Computed values

Compound & Symmetry & Method & Remark & Net magnetic moment [μB/atom] & measured \\
\hline
CoMo(OH)$_{6}$ & P2$_{1}$ & r2SCAN+U+rVV10 & - & 0.0 & - \\
RbFeO$_{2}$ & I$\bar{4}$2d & DFT (PBE) & - & 0.0 & - \\
CaAu$_{3}$Si$_{2}$ & P6/mmm & r2SCAN meta-GGA & - & 0.0 & - \\
AgIn5S8 & F-43m & r2SCAN meta-GGA & - & 0.0 & - \\
C15 ZrV2 & Fd-3m & DFT (PBE) & - & 0.0 & - \\
Ba2Co2O5 & Ama2 & r2SCAN+U & - & 0.0 & - \\
LiBO2 & I-42d & DFT (PBE) & - & 0.0 & - \\
Mn$_{2}$TlAsTe & P4/mmm & r2SCAN+rVV10 & - & 0.0 & - \\
Rb$_{2}$Pt$_{3}$Te$_{4}$ & Fmmm & r2SCAN meta-GGA & - & 0.0 & - \\
Y$_{2}$RuGa$_{3}$ & R$\bar{3}$m & r2SCAN meta-GGA & - & 0.0 & - \\
LaH$_{2}$ & Pnma & DFT (PBE) & - & 0.0 & - \\
Mn3O5 & P-1 & PBE+U & - & 1.4 & - \\
LiCa2Pd & Fm-3m & DFT (PBE) & - & 0.0 & - \\
cubic double perovskite Sr$_{2}$CrReO$_{6}$ & - & r2SCAN meta-GGA & - & 0.1 & Sr2CrReO6 (Fm-3m): saturation moment per atom 0.129 μB (film, magnetometry) \\
CsAgO & I4/mmm & r2SCAN meta-GGA & - & 0.0 & - \\
NbRhSi & Pnma & r2SCAN meta-GGA & - & 0.0 & - \\
ErCuSi & P63/mmc & DFT (PBE) & 4f moments left out & 0.0 & - \\
LiTl & Pm-3m & r2SCAN meta-GGA & - & 0.0 & - \\
UTi2O6 & C2/m & r2SCAN+U & the magnetic order is undecided & 0.2 & - \\
RbSc(CN2)2 & R-3m & r2SCAN meta-GGA & - & 0.0 & - \\
TiBe & Cmcm & r2SCAN meta-GGA & - & 0.3 & - \\
TlAgF$_{6}$ & P42$_{1}$2 & r2SCAN meta-GGA & - & 0.0 & - \\
Sr$_{2}$InO$_{3}$Br & P4/nmm & r2SCAN+rVV10 & - & 0.0 & - \\
Cr$_{5}$V$_{3}$O$_{16}$ & C2 & r2SCAN+U & - & 0.5 & - \\
Ba$_{9}$Mn$_{2}$O$_{9}$ & I4/mmm & r2SCAN meta-GGA & - & 0.0 & - \\
Ca$_{2}$CrReO$_{6}$ & P2$_{1}$/c & r2SCAN+U & - & 0.1 & - \\
Nd$_{4}$ZnGa$_{3}$ & Im$\bar{3}$m & r2SCAN meta-GGA & 4f moments left out & 0.0 & - \\
Tl$_{2}$Se & Cmc2$_{1}$ & r2SCAN+rVV10 & - & 0.0 & - \\
RbCuMn$_{3}$Te$_{4}$ & Imm2 & r2SCAN+rVV10 & the magnetic order is undecided & 0.0 & - \\
MnTiBr$_{5}$ & Cm & r2SCAN+U+rVV10 & the magnetic order is undecided & 0.9 & - \\
BaGe$_{2}$As$_{2}$ & P4$_{2}$mc & r2SCAN+rVV10 & - & 0.0 & - \\
K2MoRe2As3 & Amm2 & DFT (PBE) & - & 0.0 & - \\